{"formula": "Nd2AlGaO6", "sg": "R-3", "case": "at 15 GPa", "xc": "DFT-PBE", "magnetic moment [μB per atom]": 0.60}
{"formula": "FeCoNi₂B₂", "sg": "Fmm2", "case": "shear strain of +2.25% between the [100] and [010] directions", "xc": "DFT-PBEsol", "magnetic moment [μB per atom]": 0.50}
{"formula": "CeAlGe", "sg": "I4₁md", "case": "ε = +3% along [100], all other strain components zero", "xc": "DFT-PBEsol", "magnetic moment [μB per atom]": 0.31, "experiment": "unstrained CeAlGe (I41md): saturation moment per atom = 0.4 μB (in a saturating field, along c, 1.8 K, vibrating-sample magnetometry at 140 kOe)"}
{"formula": "AgCuCoSn", "sg": "F4̄3m", "case": "2.5 GPa", "xc": "WC", "remark": "doubtful", "magnetic moment [μB per atom]": 0.11}
{"formula": "TiV₃O₈", "sg": "P2/m", "xc": "DFT-PBEsol", "magnetic moment [μB per atom]": 0.25}
{"formula": "EuCaHfTiO₆", "sg": "F4̄3m", "xc": "LAK", "magnetic moment [μB per atom]": 0.70}
{"formula": "cobalt aluminate (CoAl₂O₄)", "sg": "Fd3̄m", "case": "ε = -3.6% along [110], all other strain components zero", "xc": "DFT (LDA)", "magnetic moment [μB per atom]": 0.00}
{"formula": "CrAsO4", "sg": "I-4", "xc": "optB86b-vdW+U", "magnetic moment [μB per atom]": 0.50}
{"formula": "CoTi₂O₄", "sg": "Fd3̄m", "xc": "DFT-r2SCAN", "magnetic moment [μB per atom]": 0.14}
{"formula": "nickel oxide (NiO)", "sg": "R3̄m", "case": "under biaxial strain of +2% in the (0001) plane", "xc": "DFT-PBEsol", "magnetic moment [μB per atom]": 0.00}
{"formula": "CoZn", "sg": "P6/mmm", "case": "spins ferromagnetic", "xc": "DFT-PBE", "magnetic moment [μB per atom]": 0.63}
{"formula": "Fe₃Co₃AsP₂", "sg": "Pm", "xc": "DFT-PBE", "magnetic moment [μB per atom]": 0.70}
{"formula": "ramsdellite MnO2", "sg": "Pnma", "case": "+3% biaxial strain in the (001) plane", "xc": "PBE+U", "magnetic moment [μB per atom]": 0.00}
{"formula": "CaVSi₂O₇", "sg": "Cmcm", "xc": "DFT-r2SCAN", "magnetic moment [μB per atom]": 0.09}
{"formula": "cubic SRO", "xc": "RPBE", "magnetic moment [μB per atom]": 0.31, "experiment": "SrRuO3 (perovskite): saturation moment per atom = 0.32 μB (approximate, ground state)"}
{"formula": "hcp nickel", "xc": "PW91", "magnetic moment [μB per atom]": 0.62, "experiment": "Ni (Fm-3m): saturation moment per atom = 0.6 μB (bulk value)"}
{"formula": "FePd₃Cu₃Al", "sg": "P4̄m2", "xc": "DFT-PBE", "magnetic moment [μB per atom]": 0.45}
{"formula": "BaMnSO₂", "sg": "P4/mmm", "case": "lattice fixed to that of SrMnSO₂", "xc": "DFT (LDA)", "magnetic moment [μB per atom]": 0.00}
{"formula": "Au₂CoAl", "sg": "P3m1", "case": "2.5 GPa", "xc": "BLYP", "magnetic moment [μB per atom]": 0.25}
{"formula": "BiMnO₂S", "sg": "P4mm", "xc": "DFT-PBE", "magnetic moment [μB per atom]": 0.80}
{"formula": "RuNbO₄", "sg": "Cmmm", "xc": "AM05", "magnetic moment [μB per atom]": 0.14}
{"formula": "Fe₂CoCu", "sg": "Pmmm", "xc": "DFT-PBEsol", "magnetic moment [μB per atom]": 1.57}
{"formula": "ordered Ta₀.₂₅Nb₀.₇₅Co₂", "sg": "R3m", "case": "ε_biax = +2% in the (0001) plane, all other strains zero", "xc": "DFT-PBE", "magnetic moment [μB per atom]": 0.20}
{"formula": "Al₅Co₂MnPtNi", "sg": "Pm", "xc": "DFT-PBE", "magnetic moment [μB per atom]": 0.09}